* LiMnAs (P4/nmm): r²SCAN Néel temperature 323 K, maximum magnon velocity v_max 31 km/s [experiment: Néel temperature 373.8 K (by neutron diffraction, on a powder)]
* Ca6GaN5 (P63/mcm), holes: r2SCAN + spin-orbit coupling (remark: The undoped crystal's own electrons and holes change the coefficient by 10 μV/K or more up to 10¹⁹ per cm³ at 900 K, and the second set's often at heavier doping and lower temperature too. Those values, of which some even have their sign reversed, hang on the gap, and on giving electrons and holes the same relaxation time. r2SCAN usually makes a gap too narrow) maximum PF/τ at 300 K 8.4 ×10¹⁰ W/(m K² s), maximum PF/τ at 600 K 12 ×10¹⁰ W/(m K² s), maximum PF/τ at 900 K 12 ×10¹⁰ W/(m K² s)
* Pbcn Mo2C(010) on F-43m AlP(110): r2SCAN+rVV10 shortest nearest-neighbour distance across the interface 1.94 Å, interface dipole barrier -0.63 eV
* Cs₈Au₃I₄ (C2/m): r2SCAN+rVV10 formation energy from the elements -1.00 eV/atom
* Rb₃Na₂ScF₉ (P-3m1): HSE06 magnitude of the largest F magnetic moment within atomic spheres 0.34 μ_B
* BaCaGaF₇ (P2/c), negative charge carriers (e⁻): HSE06 + spin-orbit coupling thermopower at 600 K for a doping level of 1e+18 cm⁻³ -506 μV/K, thermopower at 600 K for a doping level of 1e+19 cm⁻³ -310 μV/K, thermopower at 600 K for a doping level of 1e+20 cm⁻³ -133 μV/K
* jeppeite (K2Ti6O13) (C2/m), on the r2SCAN structure: evGW0 calculated band gap 5.01 eV [experiment: band gap 3.5 eV (powder)]
* Ca₂BiF (P2₁/c), F_{Bi}: HSE06 (remark: further charges may be stable) double donor level (2+/+) above Ev 0.65 eV, double donor level (2+/+) below Ec 0.91 eV, donor level (+/0) above Ev 1.21 eV, donor level (+/0) below Ec 0.35 eV
* CePaN₂Te (I4mm): r2SCAN shifted to the HSE06 gap optical constant n at 589 nm 2.02
* CaSnO₃ (R-3), Oᵢ, defect formation energy minimized over growth conditions: r2SCAN with HSE06 band edges (remark: further charges may be stable) E_f(q = +3, EF = E_VBM) 0.41 eV, E_f(q = +2, EF = E_VBM) 0.87 eV
* CuNb13O33 (C2/m), Nb on Cu's site, in the growth that favours it most: r2SCAN with HSE06 band edges (remark: further charges may be stable; By its imaginary polar vibration the perfect crystal would distort at 0 K, and these numbers are for the undistorted form) E_f(q = +4, EF = E_VBM) -0.79 eV, E_f(q = +3, EF = E_VBM) 0.18 eV, E_f(q = +2, EF = E_VBM) 1.75 eV
* Pt₂Si₃ (P6₃/mmc): r²SCAN width of the energy range where the principal components of Re ε differ in sign 0.00 eV
* Sr8CuIn2 (C2/m): r²SCAN net magnetization 0.00 Bohr magnetons per atom
* SrAu₂Zn (Pnma): r²SCAN magnitude of the Au quadrupole coupling constant 284 MHz, highest Au NQR frequency 157 MHz
* amorphous SiO2/largely crystalline HfO2 with an oxide layer of Na: r2SCAN with HSE06's opening (remark: a learned potential made the glass) calculated Eg(slab) 4.450 eV
* AuIn₅Se₈ (P-42m): r2SCAN+rVV10 principal component of the electric field gradient at the gold site 0.55 ×10²¹ V/m², Au-site field-gradient asymmetry parameter 0.00, magnitude of the Au quadrupole coupling constant 7.29 MHz, highest Au NQR frequency 3.65 MHz